Cu3O12Ru4Sr (#204) by vdW-DF-C09 => net spin moment 0.00 μB per atom
MnNi2Pd (#99) by r2SCAN => net spin moment 1.44 μB per atom
Ag2LuO4Ru (#12) by PBE => net spin moment 0.12 μB per atom
Co3Al2VO8 (R-3m) by r2SCAN => net spin moment 0.39 μB per atom
Co2MnNi4Pt (#25) by PBEsol (remark: doubtful) => net spin moment 1.03 μB per atom
B2Fe5Si (#140), +1.5% uniaxial deformation along [001] by revTPSS => net spin moment 1.18 μB per atom [experimental value: B2Fe5Si (I4/mcm): net moment = 1.13 μB/atom (at 5 K, from the magnetisation in 5 T, on a polycrystal)]
hedenbergite (CaFeO6Si2), biaxially strained by +2% in the (100) plane by RPBE => net spin moment 0.40 μB per atom
Mn2P2S3Se3 (#146) by vdW-DF-cx => net spin moment 0.00 μB per atom
CoGe (#221) by PBEsol => net spin moment 0.37 μB per atom
CoCrF5 (Cmcm) by PBE+U => net spin moment 0.86 μB per atom
MoO8RhV2 (#12) by r2SCAN => net spin moment 0.25 μB per atom
CoCs2Se2 (#72), biaxially strained by -1.6% in the (100) plane by PBEsol (remark: not the ground state) => net spin moment 0.60 μB per atom
As2MnNb (#164) by LDA => net spin moment 0.51 μB per atom
tetragonal perovskite O3PbV by HSE06 => net spin moment 0.00 μB per atom
Sr2TiFeO6 (Fm-3m), +1.5% uniaxial strain along [110] by PBEsol (remark: doubtful) => net spin moment 0.20 μB per atom
Co4Fe7Ni3 (#123) by r2SCAN => net spin moment 2.16 μB per atom
B4CoFe2Ni (#6) by PBEsol => net spin moment 0.14 μB per atom
FePd3 (#221), at the lattice parameters of FeCo3 by PBE => net spin moment 0.96 μB per atom [experimental value: unstrained FePd3 (Cu3Au type, Pm-3m): saturation moment per atom = 1.09 μB (0 K, ordered state)]
Cr2HfNi9 (#139) by PBE => net spin moment 0.00 μB per atom
MnNiP (P-62m) by PBEsol => net spin moment 0.74 μB per atom
AlCo2Ni (#12) by PBE => net spin moment 0.73 μB per atom
W2VN3 (C2/m) by PBEsol => net spin moment 0.00 μB per atom
Al2CuO4 spinel by PBE (remark: not the ground state) => net spin moment 0.00 μB per atom
DyNbS4 (#119) by PBE => net spin moment 0.84 μB per atom